Crystal  Symmetry  Case  Functional  Remark  Electron affinity [eV]  measured
IrK₄O₄  #87  (100) surface, 15.6 Å slab  PW91  -  0.87  -
In6Ga2Se3S5  -  sheet  GGA-PBEsol  doubtful  4.38  -
zinc-blende Si₀.₅Ge₀.₅  -  (110) surface, hydrogen-terminated film, 3.9 Å thick  vdW-DF-cx  -  2.74  -
MgGaInO₄  #160  (11-20) surface, 8.4 Å slab  HSE  -  3.59  -
Mg₆SiSn₂  #71  (001) surface, 21.0 Å slab  GGA-PBEsol  -  3.91  -
GaN  -  (10-10) film, ~11 Å thick  vdW-DF-cx  -  4.15  -
rutile GeO₂  #136  (100) surface, 13.3 Å slab  HSE06@PBE  -  5.99  -
2H-ZnSe  -  (10-10) surface, 10.5 Å slab  revPBE+D3(BJ)  -  3.86  ZnSe (F-43m): electron affinity 4.09 eV (approximate value)
GaIn₄P₃As₂  #160  (11-20) surface, 6.2 Å slab  GGA-PBEsol  -  4.67  -
ferroelectric NbLiO₃  -  (11-20) surface, 7.6 Å slab  r²SCAN  -  4.36  NbLiO3 (R3c): electron affinity 1.5 eV
ScSb₃Se₂Te₄  #6  sheet, 2-layer-thick film  PBE+D3(BJ)  doubtful  4.94  -
ordered AlP₀.₄As₀.₆  #119  (100) surface, 4.0 Å slab  LDA  -  3.79  -
HfZrSe4  I-4m2  (100) surface, 10.5 Å film  GGA-PBE  -  5.22  -
Al₃PSb₂  #44  (100) surface, 4.2 Å slab  HSE06@PBE  -  3.45  -
orthorhombic GeSe  -  sheet, 3-layer-thick film  HSE06@PBE  -  3.41  GeSe (Pnma): electron affinity 4.27 eV (ionisation energy less the band gap)
ordered Zr₀.₅Ti₀.₅O₂  -  (100) film, ≈8 Å thick, O → Se substitution at the outermost O sites  GGA-PBEsol  -  4.55  -